Computed values

Sr2Ba2P2O (I4/mmm) was studied in AM05, where its directional harmonic mean hole mass ⟨1/mh*⟩⁻¹ equals 0.279 m₀. In the lab, unstrained SiC (4H, P63mc) shows a band gap of 3.26 eV (indirect). Within ωB97X, 4H-carborundum (+2.4% strain along [11-20], no Poisson relaxation) is found to have a computed bandgap energy of 7.96 eV. In the lab, InNaS2 (rhombohedral layered, R-3m) shows a highest zone-centre phonon of 293 cm⁻¹ (film, 300 K, Raman). Within DFT (PBEsol), InNaS2 (R-3m) (remark: without LO-TO splitting) is found to have a maximum zone-center phonon frequency (no LO-TO splitting) of 284 1/cm. Within v2-sregTM, CoCuIn3 (P3m1) (+3% biaxial strain in the (11-20) plane) is found to have a DOS near EF (about ±0.2 eV) of 0.405 states/eV per atom. SrAsH (P2_1/m) (under biaxial strain of +1.6% in the (010) plane, other dimensions fixed) was studied in PET-OMAD-S (machine-learned potential), where its frequency of the lowest Γ-point optical mode (negative values denote imaginary frequencies) equals 56.62 1/cm. Within r2SCAN meta-GGA, CoWZrSi2 (I-4m2) ((110) in-plane biaxial strain of +1.5%) is found to have a magnetization M of 0.45 Bohr magnetons per atom. Within HSE06 hybrid DFT, In2CuSnAu2 (P-4m2) is found to have a computed bandgap energy of 0.00 eV. Sc3La2P4As (Imm2) was studied in CHGNet 0.3.0 (machine-learned potential), where its frequency of the lowest Γ-point optical mode (negative values denote imaginary frequencies) equals 40.23 1/cm.